1. silicon carbide in P3m1, trigonal: r²SCAN E − E(P63mc) 0.87 meV atom⁻¹
2. PtNiTe2 in R3m, rhombohedral: r2SCAN+rVV10 mean density of states in a window of roughly ±0.2 eV centred on E_F 0.488 states/eV per atom, average Fermi velocity 7.402 10⁵ m/s
3. beta-quartz beryllium fluoride: HSE06@PBE calculated minimum direct band gap 10.36 eV
4. Ca2Cu6P5 in I4/mmm, tetragonal, -1% biaxial strain parallel to (001): PET-OMat-S (machine-learned potential) mean atomic volume 15.0 Å^3/atom
5. potassium yttrium tetrafluoride in R-3m, rhombohedral: PBE0@PBE calculated minimum direct band gap 10.24 eV
6. Cs2PbCdBr6 in P4/mmm, tetragonal: GGA-PBEsol hole effective mass m_h* harmonically averaged over directions 0.193 m_0
7. chalcopyrite CdSnAs2 in I-42d: MACE-MPA-0 (machine-learned potential) mean atomic volume 29.4 Å^3/atom
8. ordered Ge0.875Sn0.125 in Cm, monoclinic: DFT-LDA mean atomic volume 24.1 Å^3/atom
9. In2GaAlO6 in P-6m2, +1% biaxial strain in the (0001) plane: GGA-PBEsol strain energy 2.100 meV atom⁻¹, average in-plane stress (tensile positive) 2.863 GPa
10. karrooite (magnesium dititanate) in Cmcm, orthorhombic, +3% biaxial strain parallel to (001): GGA-PBE lattice constant a 3.867 angstrom, cell parameter along the b axis 10.11 angstrom, c-axis lattice parameter 9.907 angstrom, ρ 3.431 g/cm3, avg. NN distance r_NN 1.934 angstrom, min. Ti–1NN distance 1.844 angstrom; vs experiment: MgTi2O5 (Cmcm): a = 3.739, b = 9.719, c = 10.016 Å (powder XRD, on the paper's own axes); unstrained MgTi2O5 (Cmcm): density 3.58 g/cm³
11. Rh2Cu3Al3 in P-6m2: SevenNet-l3i5 (machine-learned potential) B_0 137 GPa
12. AlB3N4 in P-43m: GGA-PBE calculated E_g 3.59 eV
13. MgHg5O6 in Cm: MACE-MPA-0 (machine-learned potential) (remark: without LO-TO splitting) top zone-centre optical mode 481 cm⁻¹
14. ReFe3Ge8 in C222: GGA-PBEsol mean density of states in a window of roughly ±0.4 eV centred on E_F 0.521 states/eV per atom, spin polarization P close to the Fermi level -22.51 %, maximum local spin moment 1.545 μ_B
15. Cd3ZnS4 in Cm: GGA-PBE formation enthalpy -0.69 eV/atom
16. cubic perovskite SRO: r²SCAN mean atomic volume 12.2 Å^3/atom; vs experiment: SrRuO3 (Pnma): volume 12.08 Å³/atom (diffraction)
17. GeTaCSn in P3m1, trigonal: GGA-PBEsol mean density of states in a window of roughly ±0.2 eV centred on E_F 0.640 states/eV per atom
18. ordered Cd0.5Zn0.5Se in P3m1, trigonal: GLLB-SC calculated E_g 1.61 eV; vs experiment: Cd0.5Zn0.5Se (alloy, F-43m): band gap 2.1 eV (experimental value quoted from Adachi's 2009 compilation)
19. K2Ti7V2O19 in C2/m: r²SCAN magnetic moment per atom 0.07 μ_B/atom
20. wurtzite gallium phosphide: PET-MAD-S 1.6 (machine-learned potential) mean atomic volume 20.2 Å^3/atom; vs experiment: GaP (F-43m): volume 20.24 Å³/atom (diffraction)
21. WMoO6 in P21/m: rev-vdW-DF2 hole effective mass m_h* harmonically averaged over directions 1.769 m_0
22. ordered InP0.2As0.8 in R3m, rhombohedral: PET-MAD-S 1.6 (machine-learned potential) G_VRH 24.70 GPa, Hill-averaged Young's modulus 64.78 GPa, elastic stiffness coefficient c11 95.93 GPa, elastic stiffness coefficient c12 40.88 GPa, elastic stiffness coefficient c13 34.46 GPa, elastic stiffness coefficient c33 104.2 GPa
23. ordered W0.5Mo0.5SSe in P3m1, trigonal, +2% [11-20] uniaxial strain: r2SCAN0 calculated E_g 1.21 eV; vs experiment: W0.5Mo0.5SSe (alloy, P63/mmc): optical gap 1.74 eV (nanostructure, UV-Vis absorbance)
24. RuFe2Pd in P4/mmm, tetragonal, 6 GPa: GGA-PBEsol (remark: doubtful) (V − V_0)/V_0 -2.915 %
25. GeSiO4 in Imm2, at 5 GPa: GLLB-SC calculated E_g 7.65 eV
26. Li2MnN2 in P-3m1: PW91 magnetic moment per atom 0.60 μ_B/atom
27. selenium dioxide in Pmc21, orthorhombic: PBE+D3 mean atomic volume 15.4 Å^3/atom; vs experiment: SeO2 (P42/mbc): volume 14.65 Å³/atom (173 K, diffraction)
28. NbMnC in I-4m2, tetragonal: PET-OMat-S (machine-learned potential) mean atomic volume 12.6 Å^3/atom
29. dipotassium sodium hexafluoroaluminate in Fm-3m, cubic, +3% biaxial strain in (110), no Poisson relaxation: PET-OMat-S (machine-learned potential) strain energy 7.600 meV atom⁻¹, average in-plane stress (tensile positive) 2.645 GPa
30. AuCu3-type ScGa3: PET-OMat-S (machine-learned potential) G_VRH 34.97 GPa, Hill-averaged Young's modulus 90.36 GPa, elastic stiffness coefficient c11 126.0 GPa, elastic stiffness coefficient c12 45.51 GPa, elastic stiffness coefficient c44 31.83 GPa, Poisson's ratio (Voigt–Reuss–Hill average) 0.292
31. cubic boron arsenide: GFN1-xTB (tight binding) mean atomic volume 13.1 Å^3/atom; vs experiment: volume 13.63 Å³/atom (diffraction)
32. wurtzite mercury telluride: GGA-PBEsol ρ 7.886 g/cm3, avg. NN distance r_NN 2.819 angstrom, lattice constant a 4.599 angstrom, c-axis lattice parameter 7.546 angstrom, ⟨d⟩ from the Hg site to its 4 NNs 2.821 angstrom; vs experiment: HgTe (coloradoite, F-43m): density 8.07 g/cm³ (natural mineral)